Crystal; Space group; Case; Theory; Result; measured
orthorhombic Sc₂ZrS₄; Cmmm; -; r2SCAN+rVV10; "ρ_calc 3.74 g cm⁻³; decomposition energy ΔEd (compound minus competing phases) 26 meV per atom; cohesive energy (E_coh) 5.92 eV per atom; total DOS at the Fermi energy 0.44 per eV per atom"; -
VOF; Cm; -; r2SCAN+U; "largest atomic magnetic moment 1.53 μB; magnetization 0.71 T; energy change from FM to the most stable non-FM ordering 22 meV per magnetic atom"; -
beta-salt of tartar; -; -; DFT (PBE); E_form -1.8 eV per atom; K2CO3 (P21/c): formation enthalpy -1151 kJ/mol, or -1.9882 eV/atom (298 K)
HgTe; P3221; -; r2SCAN+D4; atomic volume 31 Å3/atom; HgTe (F-43m): volume 33.85 Å³/atom (diffraction)
orthorhombic BiSb₃S₆; Pmc2₁; -; r2SCAN+D4; "ρ_calc 5.11 g cm⁻³; decomposition energy ΔEd (compound minus competing phases) 4 meV per atom"; -
trigonal Ag₂MnSe₂; P3̄m1; -; r2SCAN+rVV10; E_form -0.4 eV per atom; -
monoclinic InAlCl₄; P2₁/c; -; HSE06 hybrid DFT; theoretical min. direct gap 4.87 eV; -
monoclinic manganous sulfate; Cc; -; DFT (PBE); "ρ_calc 2.28 g cm⁻³; decomposition energy ΔEd (compound minus competing phases) 7 meV per atom; cohesive energy (E_coh) 4.64 eV per atom"; MnSO4 (α, Cmcm): density 3.47 g/cm³ (X-ray density, from lattice constants)
CdI2-type hafnium(IV) sulfide; -; -; HSE06 hybrid DFT; theoretical min. direct gap 2.72 eV; -
orthorhombic Li₃AgO₂; Ibam; -; HSE06 hybrid DFT; theoretical min. direct gap 3.23 eV; -
monoclinic Cs₃AgCoO₄; C2/m; -; r2SCAN meta-GGA; E_form -1.2 eV per atom; -
hexagonal Cs₂HgZnF₆; P6̄m2; -; r2SCAN+rVV10; total magnetic moment per atom 0.0 μ_B/atom; -
tetragonal BaMn₂As₂O; P4/mmm; -; r2SCAN meta-GGA; theoretical VBM–CBM gap 0.0 eV; -
cubic strontium molybdenum trioxide; Pm3̄m; j: 0.25, double counting: following, kelvin: 600; PBEsol+DMFT at 600 K with J = 0.25 eV; magnetic-ion contribution to the states at the poorer edge of the DMFT gap (0 if there is no gap or a wide band sets it) 0.0 %; -
orthorhombic MgBe₂Se₃; Cmc2₁; -; r2SCAN+rVV10; atomic volume 20 Å3/atom; -
Cs2HgSiTe4; I-42m; -; r2SCAN+rVV10; total magnetic moment per atom 0.0 μ_B/atom; -
orthorhombic MnCrSe₂Br; Pnma; element: Cr; PBEsol+U+V; "mean linear-response U 6.58 eV; average metal–ligand intersite Hubbard V from linear response 0.38 eV; d character of the VBM (PBEsol+U+V) 5 %"; -
orthorhombic yttrium monoaluminate; -; -; r2SCAN meta-GGA; bulk modulus K 210 GPa; bulk modulus 192 GPa (isothermal equation of state from diffraction to 8.8 GPa)
rhombohedral RbCa(OH)₃; R3; -; optB86b-vdW; atomic volume 13 Å3/atom; -
GdMgBC2; C2/m; -; r2SCAN meta-GGA; bulk modulus K 103 GPa; -
tetragonal Na₄Ag₃Cl₇; I4/mmm; -; r2SCAN+rVV10; ρ_calc 3.72 g cm⁻³; -
trigonal Nb₅C₄; P3̄m1; no spin; DFT (PBE); E_form -0.6 eV per atom; -
vacancy-ordered double perovskite cesium hexachlorotellurate(IV); -; -; an optimally tuned hybrid (PBE-based, with a spin-orbit correction); theoretical Eg,dir − Eg,fund (OT hybrid functional) 0.24 eV; -
MgFeIrS4; Imma; -; r2SCAN meta-GGA; "ρ_calc 5.20 g cm⁻³; decomposition energy ΔEd (compound minus competing phases) 72 meV per atom; cohesive energy (E_coh) 4.40 eV per atom"; -